Calculated properties

With HSE, we obtain for WCoBa$_{2}$O$_{6}$ in Fm$\bar{3}$m (based on the r²SCAN + U crystal structure) (remark: on the structure from r²SCAN+U) an electronic contribution to the dielectric constant of 4.49.

With r²SCAN+D3, we obtain for 1T-ZrS2 in P-3m1 an electronic contribution to the dielectric constant of 8.13. In the lab, it shows an electronic permittivity of 9.23 (in the basal plane, infrared reflectivity).

With r²SCAN+rVV10, we obtain for rock-salt PbTe in Fm-3m an electronic contribution to the dielectric constant of 23.2. In experiments on it, the electronic permittivity is 32.8 (low temperature).

With RPBE, we obtain for geikielite (MgTiO$_{3}$) in R-3 an electronic contribution to the dielectric constant of 4.66.

Calculations on chalcopyrite ZnSiP2 in I-42d (on the r2SCAN+rVV10 structure) with r²SCAN yield an electronic contribution to the dielectric constant of 9.49. In experiments on ZnSiP2 (I-42d), the electronic permittivity is 9.26 (in the basal plane, 300 K, infrared reflectivity).

Calculations on rock-salt KF with r²SCAN yield an electronic contribution to the dielectric constant of 1.93. As measured, KF (Fm-3m) has an electronic permittivity of 1.8 (square of refractive index).

With GGA-PBE, we obtain for alpha-TeO$_{2}$ in P4$_{1}$2$_{1}$2 an electronic contribution to the dielectric constant of 5.51. In experiments on it, the electronic permittivity is 5.38 (alpha, tetragonal paratellurite, single crystal, along c, 300 K, FT-IR reflectance).

With HSE, we obtain for LiNb$_{3}$O$_{8}$ in P2$_{1}$/c an electronic contribution to the dielectric constant of 4.73.

With r²SCANh, we obtain for chalcopyrite ZnSnP2 in I-42d an electronic contribution to the dielectric constant of 9.73. In experiments on it, the electronic permittivity is 8.08 (chalcopyrite, 300 K).

Calculations on cubic SrF2 in Fm-3m with GGA-PBE yield an electronic contribution to the dielectric constant of 2.22. When SrF2 (Fm-3m) is measured, the electronic permittivity is 2.07 (fluorite, 80 K).

With revPBE, we obtain for 3R-CuAlO$_{2}$ an electronic contribution to the dielectric constant of 5.53. As measured, it has an electronic permittivity of 3.6 (single crystal, along c, refractive index from interference fringes).

Calculations on corundum-type Mg$_{4}$Ta$_{2}$O$_{9}$ with revPBE yield an electronic contribution to the dielectric constant of 3.78.

With r²SCAN+U with independent particles and HSE06's gap, we obtain for Sr3Cr2O8 in R-3m (on the r2SCAN+U structure) an electronic contribution to the dielectric constant of 4.12.

With PBE+D3, we obtain for BaMgF4 in Cmc21 an electronic contribution to the dielectric constant of 2.30.

Calculations on rock-salt SrS in Fm-3m with r²SCAN yield an electronic contribution to the dielectric constant of 4.27. In experiments on SrS (Fm-3m), the electronic permittivity is 4.36 (rock-salt).

With r²SCAN with independent particles and HSE06's gap, we obtain for chalcopyrite AgGaSe$_{2}$ (using the r²SCAN-relaxed structure) an electronic contribution to the dielectric constant of 7.17. Measurements on it find an electronic permittivity of 6.8 (298 K).

Calculations on monoclinic Al$_{2}$Mo$_{3}$O$_{12}$ with HSE06+D3 (remark: D3 may have made this false) yield an electronic contribution to the dielectric constant of 3.01.

Calculations on spinel Na$_{2}$WO$_{4}$ with PBE0 yield an electronic contribution to the dielectric constant of 2.63.

Calculations on scheelite-type SrMoO$_{4}$ in I4$_{1}$/a with GGA-PBEsol yield an electronic contribution to the dielectric constant of 3.75.

Calculations on MgGa2S4 in C2/c with PBE+D3 yield an electronic contribution to the dielectric constant of 5.81.

Calculations on eulytite (Bi$_{4}$Si$_{3}$O$_{12}$) with B3LYP yield an electronic contribution to the dielectric constant of 3.63.

Calculations on brucite Mg(OH)2 in P-3m1 with revPBE yield an electronic contribution to the dielectric constant of 2.29. Experiment gives it an electronic permittivity of 2.5 (brucite, single crystal, along c, square of measured refractive index).

With r²SCAN, we obtain for ZrSiO$_{4}$ in I4$_{1}$/amd (r2SCAN+rVV10 optimized structure) an electronic contribution to the dielectric constant of 3.87. In experiments on it, the electronic permittivity is 3.84 (zircon, at optical frequencies, approximate).

With revPBE+D3, we obtain for X2-Y2SiO5 in C2/c an electronic contribution to the dielectric constant of 3.50. Experiment gives Y2SiO5 (C2/c) an electronic permittivity of 3.11 (least principal value, infrared generalized ellipsometry).